{"compound": "AgSe", "space_group": "Cmcm, no. 63", "method": "r²SCAN", "average volume per atom [Å³/atom]": 25.0}
{"compound": "CdZnBeSe3", "space_group": "C2221", "method": "r2SCAN+rVV10", "average volume per atom [Å³/atom]": 22.1}
{"compound": "Hf₄In₃C₂", "space_group": "P6̄m2, no. 187", "method": "r²SCAN", "average volume per atom [Å³/atom]": 18.6}
{"compound": "AlVSi₇O₁₈", "space_group": "P1, no. 1", "method": "r2SCAN+rVV10", "average volume per atom [Å³/atom]": 12.7}
{"compound": "ScRuSi", "space_group": "P-62m", "method": "GGA-PBEsol", "average volume per atom [Å³/atom]": 15.1}
{"compound": "LaRhZnSi₂", "space_group": "I4̄m2, no. 119", "method": "r²SCAN", "average volume per atom [Å³/atom]": 17.8}
{"compound": "Ba₃Ti₁₄N₂₁", "space_group": "R3, no. 146", "method": "r²SCAN", "average volume per atom [Å³/atom]": 13.0}
{"compound": "CoGa5(BO3)6", "space_group": "P-3", "method": "r²SCAN", "average volume per atom [Å³/atom]": 8.4}
{"compound": "Cu₃Be₂Ga₃Te₈", "space_group": "P4̄, no. 81", "method": "r2SCAN+rVV10", "average volume per atom [Å³/atom]": 25.8}
{"compound": "Os₂B₃", "space_group": "Imm2, no. 44", "method": "r²SCAN", "average volume per atom [Å³/atom]": 9.4}
{"compound": "Li6TeS2", "space_group": "P3112", "method": "HSE", "average volume per atom [Å³/atom]": 17.6}
{"compound": "HfZnSi", "space_group": "Pnma, no. 62", "method": "r²SCAN", "average volume per atom [Å³/atom]": 15.8}
{"compound": "Nd₅B₄C₄S₅", "space_group": "Cmce, no. 64", "method": "r2SCAN+rVV10", "average volume per atom [Å³/atom]": 16.3}
{"compound": "NaSr(BF₄)(SO₄)", "space_group": "Pmmn, no. 59", "method": "HSE", "average volume per atom [Å³/atom]": 13.8}
{"compound": "Li₃NdOSe₂", "space_group": "P4/nmm, no. 129", "method": "r2SCAN+rVV10", "average volume per atom [Å³/atom]": 17.7}
{"compound": "scandium orthoaluminate", "space_group": "P6₃cm, no. 185", "method": "r²SCAN", "average volume per atom [Å³/atom]": 10.2, "observed": "ScAlO3 (Pnma): volume = 9.30 Å³/atom (diffraction)"}